Computed values

CuPN2 (I-42d) by r2SCANh → E_form -0.32 eV per atom
zirconium beryllium phosphide (Zr4BeP) (I422, No. 97) by DFT (r2SCAN) → E_form -0.70 eV per atom
manganese chromium tungsten nitride (Mn3CrWN5) (P2_1, No. 4) by r2SCAN+rVV10 → E_form -0.59 eV per atom
Hg3O2Cl2 (I2_13, No. 199) by DFT (r2SCAN) → V/N 23.5 Å^3/atom [experiment: Hg3O2Cl2 (P21/c): volume 19.73 Å³/atom (diffraction)]
BaZn(CO3)2 (P6_3/m, No. 176) by evGW0 → calculated electronic band gap 7.27 eV
Sr2BiFeO6 (I4/m) by r2SCAN+U → max. atomic moment 3.94 μ_B, saturation magnetisation μ_0M_s 0.00 T, ferromagnetic stabilization energy relative to the lowest competing magnetic order -93 meV per magnetic atom
Li3OCl (Pm-3m) by DFT (PBE) → V/N 11.7 Å^3/atom
KBiClF7 (C2/m) by hybrid DFT (HSE06) → calculated smallest direct gap 3.40 eV